DFT results

SevenNet-l3i5 (machine-learned potential) gives UMo4C4 (space group I4/m, no. 87) a lowest zone-centre optic mode frequency (negative when imaginary) of 82.28 cm⁻¹. PBEsol gives LiIn3As2S2 (space group P-4m2) a lowest zone-centre optic mode frequency (negative when imaginary) of 42.31 cm⁻¹. PET-OMat-S (machine-learned potential) predicts that CdZnTe2 (space group Aem2, no. 39) has a cell volume per atom of 32.8 Å³ per atom. r2SCAN+rVV10 predicts that Ge2Te3 (space group P-31m) (+1.5% uniaxial strain along [0001]) has an electronic density of states near the Fermi level (within about 0.2 eV) of 0.364 states/eV per atom, a strain energy of 0.492 meV atom⁻¹ and a uniaxial stress (tension positive) of 0.396 GPa. PBEsol gives InGa2B2Bi5 (space group R3m, no. 160) ((0001) biaxial strain, ε = +3.6%) a cell volume per atom of 29.6 Å³ per atom. WC predicts that RbZn2I5 (space group C2, no. 5) has a cell volume per atom of 38.8 Å³ per atom. LDA+U predicts that MgVO3 (space group Cmcm, no. 63) ((010) biaxial strain, ε = -2%) has a calculated band gap of 2.61 eV. EAM (force field) predicts that Ni7Au2 (space group P-31m) has an elastic modulus C44 of 43.28 GPa, a Hill-averaged Poisson ratio of 0.353, a longitudinal wave velocity of the polycrystalline aggregate of 4.105 km s⁻¹, a speed of sound (shear waves, polycrystal) of 1.957 km s⁻¹ and a ΘD (elastic) of 283.6 K. MS0 gives Al3NiRu (space group P3m1) a formation energy per atom of -0.55 eV/atom. MACE-MPA-0 (machine-learned potential) gives Ni5AgCu4Al2 (space group Cm, no. 8) a Hill shear modulus of 59.19 GPa, an E_Hill of 157.0 GPa, a Hill-averaged Poisson ratio of 0.327, a longitudinal wave velocity of the polycrystalline aggregate of 5.334 km s⁻¹, a speed of sound (shear waves, polycrystal) of 2.707 km s⁻¹ and a ΘD (elastic) of 392.9 K. rVV10 gives C5H8Cl8Nb2O5 (space group P2_1/c, no. 14) a calculated lowest direct band-gap energy E_dir of 2.320 eV. In the lab, CeGa (Cmcm) shows a = 4.473, b = 11.339, c = 4.201 Å (on the paper's own axes). PBEsol predicts that CeGa (space group Cmcm, no. 63) ((001) biaxial strain, ε = -2%) has an a of 4.203 Å, a b lattice parameter of 10.81 Å, a cell parameter along the c axis of 4.132 Å, a mass per unit volume of 7.426 g cm⁻³, a mean NN distance of 2.804 Å and a minimum first-shell distance around Ga of 2.573 Å. LDA predicts that MgZn5STe3Se2 (space group Pm) has a calculated lowest direct band-gap energy E_dir of 0.973 eV. TM gives BaZnO2 (space group P3_121, no. 152) a calculated lowest direct band-gap energy E_dir of 2.324 eV. PBEsol predicts that InPbSb (space group P6_3mc, no. 186) ((0001) biaxial strain, ε = +1.5%) has a strain energy of 2.596 meV atom⁻¹ and an average of the two in-plane principal stresses (tension taken as positive) of 0.814 GPa. MACE-MPA-0 (machine-learned potential) predicts that MgTiP2O8 (space group C2/m, no. 12) has a Hill shear modulus of 58.69 GPa, an E_Hill of 139.1 GPa, a Hill-averaged Poisson ratio of 0.185, a longitudinal wave velocity of the polycrystalline aggregate of 6.934 km s⁻¹, a speed of sound (shear waves, polycrystal) of 4.310 km s⁻¹ and a ΘD (elastic) of 627.0 K. mTASK gives NaGeSb (space group P6_3mc, no. 186) an average electron effective mass of 0.26 m_0. PET-OMAD-S (machine-learned potential) predicts that TiMoRuIr5 (space group Pmm2, no. 25) has a lowest zone-centre optic mode frequency (negative when imaginary) of 114.5 cm⁻¹. PBEsol predicts that Mn2In3 (space group P4/m, no. 83) (constrained to the Ti2In3 lattice) has a compression modulus of 46 GPa. r²SCAN predicts that Zr2GaB (space group R-3m) (-0.5% biaxial strain in the (11-20) plane) has a cell parameter along the c axis of 20.27 Å, a mass per unit volume of 6.205 g cm⁻³, a mean NN distance of 2.512 Å, a minimum first-shell distance around Zr of 2.396 Å, a longest Zr bond length in the first coordination shell of 2.407 Å and an out-of-plane strain normal to (11-20) of 0.333 %. PBEsol predicts that MgVN2 (space group P6_3/mmc, no. 194) (constrained to the MgMoN2 lattice) has an electronic density of states near the Fermi level (within about 0.2 eV) of 0.371 states/eV per atom, a DOS spin polarization near EF of -45.85 % and a largest local magnetic moment (spin contribution) of 0.517 μ_B. r2SCAN+D3(BJ) gives tetradymite-type Bi2Te2Se (+1.5% [11-20] uniaxial strain) a cell volume per atom of 33.1 Å³ per atom. r²SCAN gives MgNi4Ga3 (space group R-3m) (at 4 GPa) a relative volume variation of -2.473 %. LDA gives Ag4Ga (space group I-42m, no. 121) (remark: doubtful: it includes the strain energy of another functional's geometry) a formation energy per atom of 0.18 eV/atom.